compound	symmetry	case	theory	remark	result	measured
Cu3SbS4	Fmm2, orthorhombic	-	PBEsol	-	volume 19.0 Å³/atom	Cu3SbS4 (I-42m): volume = 19.55 Å³/atom (diffraction)
VRh8	I4/mmm	(110) surface, 11.3 Å film	PBEsol	-	calculated energy gap 0.00 eV	-
GaAlNAs	Pmn21, orthorhombic	(110) face, slab thickness = 12.6 Å	HSE06	doubtful: it includes the strain energy of another functional's geometry	surface energy γ 0.73 J m-2	-
CdZn7S7Se	Pm	neutral H interstitial, 32-atom cell, from the pure elements	MACE-MPA-0 (machine-learned potential)	-	defect formation energy 0.98 eV	-
CaMg4Pd2 intermetallic	P42/mnm, tetragonal	(001) face, slab thickness = 4.4 Å	SCAN+rVV10	doubtful	DOS near EF (about ±0.2 eV) 0.457 states/eV per atom	-
orthorhombic vanadium pentoxide	Pmmn, orthorhombic	germanium-on-vanadium substitution (Ge(V)), substitution level 1/8	PBEsol	-	ΔE_sub 5.01 eV	-
Pt4NiAu intermetallic	P4/mmm, tetragonal	-	HSEsol	-	DOS near EF (about ±0.2 eV) 0.471 states/eV per atom; maximum site-projected spin moment 1.292 μ_B	-
silver tin selenide Ag3SnSe3	R-3, rhombohedral	gallium-on-tin substitution (Ga(Sn)), substitution level 1/4	r2SCAN+SOC	doubtful: it includes the strain energy of another functional's geometry	ΔE_sub 0.00 eV	-
V2O3	R-3	-	WC	-	DOS near EF (about ±0.4 eV) 0.719 states/eV per atom; spin polarisation near the Fermi level 20.86 %; maximum site-projected spin moment 1.176 μ_B	V2O3 (monoclinic): ordered moment = 1.2 μB (for V, low-temperature phase)
strontium copper oxide SrCu2O2	I41/amd, tetragonal	-	HSE06	-	calculated largest gap near EF 3.259 eV; calculated HOMO-LUMO energy gap ΔEHL 3.259 eV	band gap = 3.2 eV (p-type)
YbAl2Ge2	P-3m1	neutral Al interstitial, 30-atom cell	HSE12s	doubtful	DOS near EF (about ±0.4 eV) 0.154 states/eV per atom	-
Zr2Ti2CrN5	R3m	neutral Zr vacancy (site 2 of 2), 40-atom cell, from the pure elements	PBEsol	-	defect formation energy 3.24 eV	-